Calculated properties

r²SCAN predicts that HfCu₂Te₃ [No. 12] (remark: doubtful: it includes the strain energy of another functional's geometry) has a formation energy of -0.6 eV per atom.
PBEsol+D3 predicts that Cu2ZnSnS4 [Pmc21] (remark: doubtful: it includes the strain energy of another functional's geometry) has a formation energy of -0.5 eV per atom. Experimentally, Cu2ZnSnS4 (I-4) has a formation enthalpy of -467.6 kJ/mol, or -0.6058 eV/atom.
DFT-LDA predicts that CdCN2 [R-3m] has a formation energy of -0.1 eV per atom.
r²SCAN gives AuAg₃Rb₂Cs₂S₂Se₂ [No. 1] a formation energy of -0.8 eV per atom.
DFT-LDA predicts that SnPb2CdTe4 [P2/m] has a formation energy of -0.3 eV per atom.
N12 predicts that Be4CdTe5 [I-4m2] (remark: doubtful: it includes the strain energy of another functional's geometry) has a formation energy of -0.2 eV per atom.
DFT-LDA gives Fe₂YGeP [No. 107] a formation energy of -0.9 eV per atom.
r²SCAN predicts that Ga₅Ge [No. 65] has a formation energy of 0.2 eV per atom.